At the optB88-vdW level, the (001) surface of HfTiO4 [C2/m] (13.0 Å film) shows a theoretical band-gap energy of 3.0 eV. In the lab, HfTiO4 (orthorhombic, Pbcn) shows an optical gap of 3.42 eV (film, as deposited, indirect allowed transition, XPS Hf:Ti 0.48:0.52, optical absorption).

At the HSE06@PBE level, a (10-10) slab of wurtzite CdTe (4.0 Å thick film) shows a theoretical band-gap energy of 2.4 eV. In the lab, CdTe (P63mc) shows a band gap of 1.47 eV (film, UV-Vis absorption).

At the PBE+D3 level, a (100)-oriented film of BaHCl (ca. 9 Å thick, outermost barium exchanged for strontium) shows a theoretical band-gap energy of 4.0 eV.

At the HSE06@PBE level, a 2D form of In2SeS [R3m] (2-layer slab) shows a theoretical band-gap energy of 1.8 eV.

At the HSE06 hybrid DFT level, Mg4SiGe3N8 [P1] shows a theoretical band-gap energy of 4.3 eV.

According to HSE03, K2NaLiTa4O12 [Amm2] has a theoretical band-gap energy of 3.4 eV.

According to LAK, PbC2O4 [P-1] has a theoretical band-gap energy of 3.2 eV.

According to AM05, a (0001) slab of hcp Al (11.7 Å thick film) has a theoretical band-gap energy of 0.0 eV. When bulk Al (Fm-3m) is measured, the band gap is 0 eV (a metal, no gap).

According to GGA-PBEsol, a (11-20) slab of MoP (molybdenum phosphide) [P63/mmc] (8.0 Å thick film) has a theoretical band-gap energy of 0.0 eV. When bulk MoP (P-6m2) is measured, the band gap is 0 eV (a metal, no gap).

According to GGA-PBE, the (10-10) surface of ZrSiC2 [P63mc] (14.3 Å film) has a theoretical band-gap energy of 0.2 eV.

According to GGA-PBEsol, In4Sb3As [I-42m] has a theoretical band-gap energy of 0.0 eV.

At the GGA-PBE level, Al3GaO6 [R3] shows a theoretical band-gap energy of 4.4 eV. As measured, Al3GaO6 (alloy, R-3c) has a band gap of 7.88 eV (film, XPS energy-loss onset).